Calculated properties

CuFeO2 (space group P63/mmc, hexagonal), spins up-up-down-down by r²SCAN (remark: doubtful: it relaxed to a cell whose proportions differ from the given one's by over 8%) → theoretical electronic band gap 0.56 eV [experimental value: CuFeO2 (R-3m): band gap = 1.15 eV (optical)]
ordered CuBS0.5Se1.5 (space group P1, triclinic) by GGA-PBEsol → formation energy per atom -0.20 eV per atom
ordered Cd0.25Mg0.75S (space group Pmm2, orthorhombic) by GGA-PBEsol → E_onset (α = 10 μm⁻¹) 3.616 eV, reflectance at 589 nm 16.74 %, 589 nm refractive index 2.385, k (589 nm) 0.000, 193 nm refractive index 2.045, k (193 nm) 1.570
Zr2Co2Sn (space group P4/mbm, tetragonal) by MACE-MPA-0 (machine-learned potential) → min. optical phonon freq. at Γ (imag. as negative) 88.53 1/cm
Rh2CuNiAl2 (space group Cmmm, orthorhombic) by r²SCAN → DOS near E_F (about ±0.4 eV) 0.522 states/eV per atom, relative energy vs. Fmm2 ordering -10.16 meV/atom
ordered GaSe0.25S0.75 (space group C2/m, monoclinic), C2/m order with 50% unlike pairs by r2SCAN+D3(BJ) → formation energy per atom -0.78 eV per atom
B2 MgY (space group Pm-3m) by HSE12+SOC → theoretical electronic band gap 0.00 eV
Cr3Co (space group Pm-3n, cubic) by PBEsol+DMFT → long-time d-shell moment in the paramagnet (maximum over sites) 0.370 Bohr magnetons, largest unscreened (instantaneous) d-shell local moment 2.010 Bohr magnetons, quasiparticle mass renormalisation 1.491
Cs2MoI6 (space group P-3m1, trigonal), on the lattice of Cs2UI6 by GGA-PBEsol → DOS near E_F (about ±0.2 eV) 0.600 states/eV per atom, spin polarization P close to the Fermi level 99.97 %, largest on-site spin moment 1.549 Bohr magnetons
Ba3V2O8 (space group R-3m), +1% uniaxial strain along [1-100] by r²SCAN → cell parameter along the c axis 21.30 Å, crystallographic density D_x 5.134 g cm⁻³, average distance from each atom to its closest neighbor 1.932 Å, shortest bond length from V to its first coordination sphere 1.703 Å, longest center-to-vertex distance in the V coordination polyhedron 1.723 Å, mean transverse strain ε_trans -0.285 % [experimental value: unstrained Ba3V2O8 (Sr3(PO4)2 type, R-3m): density = 5.2 g/cm³ (single crystal, X-ray density, X-ray diffraction); unstrained Ba3V2O8 (R-3m): a = 5.781, c = 21.289 Å (powder X-ray diffraction)]
MgZrPdCd (space group F-43m) by GGA-PBEsol (remark: without LO-TO splitting) → highest phonon wavenumber at q = 0 (without LO–TO splitting) 244 1/cm
Cs2ScI5 (space group P4/mmm), +1.5% uniaxial strain along [001], other dimensions held by MS-PBEl → strain energy 0.885 meV/atom, axial stress under uniaxial loading (tensile positive) 0.350 GPa